DFT results

Compound, Space group, Case, Method, E_f [eV/atom], experiment
orthorhombic Ca₂MnNi₆, Imm2, -, DFT-r2SCAN, -0.1, -
Nd3Cu3As4, I-43d, -, r2SCAN+rVV10, -1.0, -
rhombohedral BaCeO₃, R3̄c, -, DFT-PBE, -3.2, "BaCeO3 (perovskite, Pnma): formation enthalpy = -1688.6 kJ/mol (powder, 298 K, solution calorimetry)"
Li2Ni2F9, P1, -, r2SCAN+U, -2.1, -
monoclinic CuFe₂O₄, Cm, -, DFT-r2SCAN, -1.4, "CuFe2O4 (phase not stated): formation enthalpy = -230.69 kcal/mol (single crystal, 298 K)"
monoclinic FeGaAs₂O₈, P2/m, -, r2SCAN+U, -1.6, -
triclinic CrNbF₆, P1̄, -, r2SCAN+U, -3.1, -
monoclinic Nb₂F₉, C2, -, DFT-r2SCAN, -3.2, -
Co2O(PO4), Pnnm, -, r2SCAN+U, -1.8, -
orthorhombic CsCuHg₂Se₃, Ama2, -, r2SCAN+rVV10, -0.5, -
monoclinic LiMnGe₂O₆, C2/c, -, r2SCAN+U, -2.0, -
Ta2Se, P4/nmm, -, optB86b-vdW, -0.5, -
monoclinic BaSe₇O₁₅, Pm, -, r2SCAN+rVV10, -1.0, -
cubic Hf₃BiN, Pm3̄m, -, DFT-PBE, -0.4, -
CaYCrO4, Pc, -, r2SCAN+U, -3.2, -
tetragonal ThNCl, P4/nmm, -, DFT-r2SCAN, -2.4, -
hexagonal ThRu₃B₂, P6/mmm, treated as non-magnetic, DFT-r2SCAN, -0.5, -
gamma-Bi₂WO₆, -, -, HSE06+D3, -1.7, formation enthalpy = -1441 kJ/mol (oxide-melt solution calorimetry)
trigonal BiF₃, P3̄m1, -, DFT-r2SCAN, -2.5, "BiF3 (cubic, Fm-3m): formation enthalpy = -904 kJ/mol"
germanane (GeH), P63mc, -, DFT-r2SCAN, 0.1, -
tetragonal CoCuGa₃, P4mm, -, DFT-r2SCAN, -0.1, -
monoclinic Li₂BaCaN₂, P2₁/m, -, DFT-r2SCAN, -0.6, -
orthorhombic Mo₂BC, Cmcm, treated as non-magnetic, DFT-r2SCAN, -0.3, -
rhombohedral Ba₆EuS₇, R3̄, -, DFT-PBE, -2.1, -
tetragonal Zr₂CoH₅, I4/m, -, DFT-r2SCAN, -0.5, -
cubic BaTaO₃, Pm3̄m, -, DFT-r2SCAN, -3.1, -
tetragonal CsTi₂Te₃, P4/mmm, -, DFT-r2SCAN, -0.7, -
cubic KSrCeBiO₆, F4̄3m, -, DFT-r2SCAN, -2.4, -
tetragonal CuPN₂, P4₁, treated as non-magnetic, DFT-PBE, 0.0, -
cubic NaBeAlF₆, F4̄3m, -, DFT-r2SCAN, -3.4, -
cubic Tm₂CuIn, Fm3̄m, -, DFT-r2SCAN, -0.4, -
GdO, Fm-3m, -, DFT-PBE, -2.8, -